Crystal  Symmetry  Case  experimental value  Theory  Result
triclinic K4Li3AgTi2S8  P1, no. 1  -  -  DFT-PBEsol  onset energy of strong light absorption (abs. coeff. 10/μm) 2.301 eV; R(589 nm) 20.68 %; refractive index n (λ = 589 nm) 2.602; imaginary part of the refractive index at 589 nm 0.383; refractive index n (λ = 193 nm) 1.766; imaginary part of the refractive index at 193 nm 1.298
orthorhombic LaYLu2O6  Pmn21, no. 31  -  -  DFT-PBEsol  onset energy of strong light absorption (abs. coeff. 10/μm) 4.655 eV; R(589 nm) 14.97 %; refractive index n (λ = 589 nm) 2.262; imaginary part of the refractive index at 589 nm 0.000; refractive index n (λ = 193 nm) 2.771; imaginary part of the refractive index at 193 nm 1.034
InTaO4  I41md  -  -  DFT-r2SCAN  onset energy of strong light absorption (abs. coeff. 10/μm) 4.498 eV; R(589 nm) 14.64 %; refractive index n (λ = 589 nm) 2.240; imaginary part of the refractive index at 589 nm 0.000; refractive index n (λ = 193 nm) 1.788
orthorhombic MgGa2GeN4  Pmm2, no. 25  -  -  DD-RSH-CAM  onset energy of strong light absorption (abs. coeff. 10/μm) 4.716 eV; R(589 nm) 14.06 %; refractive index n (λ = 589 nm) 2.200; imaginary part of the refractive index at 589 nm 0.000; refractive index n (λ = 193 nm) 2.644; imaginary part of the refractive index at 193 nm 0.477
monoclinic Sn2Ge3STe4  Cm, no. 8  -  -  SOGGA  onset energy of strong light absorption (abs. coeff. 10/μm) 0.942 eV; R(589 nm) 62.43 %; refractive index n (λ = 589 nm) 4.240; imaginary part of the refractive index at 589 nm 4.205; refractive index n (λ = 193 nm) 1.124; imaginary part of the refractive index at 193 nm 1.943
kononovite (NaMgSO4F)  -  neutral S vacancy (V(S)), 32-atom supercell  -  DFT-r2SCAN  onset energy of strong light absorption (abs. coeff. 10/μm) 2.555 eV; R(589 nm) 11.75 %; refractive index n (λ = 589 nm) 2.028; imaginary part of the refractive index at 589 nm 0.154; refractive index n (λ = 193 nm) 1.452; imaginary part of the refractive index at 193 nm 0.027
Rb4RhO4  C2/m  -  -  DFT-r2SCAN  onset energy of strong light absorption (abs. coeff. 10/μm) 1.977 eV; R(589 nm) 25.80 %; refractive index n (λ = 589 nm) 2.747; imaginary part of the refractive index at 589 nm 0.877; refractive index n (λ = 193 nm) 2.202; imaginary part of the refractive index at 193 nm 1.057
c-BAs  -  -  refractive index = 3.04 (at 908 nm, Fabry-Perot interference)  MGGAC  onset energy of strong light absorption (abs. coeff. 10/μm) 4.061 eV; R(589 nm) 24.93 %; refractive index n (λ = 589 nm) 2.994; imaginary part of the refractive index at 589 nm 0.000; refractive index n (λ = 193 nm) 4.981; imaginary part of the refractive index at 193 nm 3.903
monoclinic In2AlPSbAs  Pm, no. 6  -  -  DFT-r2SCAN  onset energy of strong light absorption (abs. coeff. 10/μm) 2.036 eV; R(589 nm) 36.28 %; refractive index n (λ = 589 nm) 3.944; imaginary part of the refractive index at 589 nm 0.562; refractive index n (λ = 193 nm) 1.088; imaginary part of the refractive index at 193 nm 2.433
orthorhombic CdGeAsP  I212121, no. 24  -  -  r2SCAN+rVV10  onset energy of strong light absorption (abs. coeff. 10/μm) 1.776 eV; R(589 nm) 42.71 %; refractive index n (λ = 589 nm) 4.161; imaginary part of the refractive index at 589 nm 1.555; refractive index n (λ = 193 nm) 1.445; imaginary part of the refractive index at 193 nm 2.397
monoclinic Zn2SnSeS3  Cm, no. 8  -  -  DFT-r2SCAN  onset energy of strong light absorption (abs. coeff. 10/μm) 2.783 eV; R(589 nm) 22.12 %; refractive index n (λ = 589 nm) 2.765; imaginary part of the refractive index at 589 nm 0.162; refractive index n (λ = 193 nm) 2.291; imaginary part of the refractive index at 193 nm 1.690
triclinic Si2Sb2Te3S3  P1, no. 1  -  -  HSE06+D3(BJ)  onset energy of strong light absorption (abs. coeff. 10/μm) 1.967 eV; R(589 nm) 42.00 %; refractive index n (λ = 589 nm) 4.529; refractive index n (λ = 193 nm) 1.615; imaginary part of the refractive index at 193 nm 1.764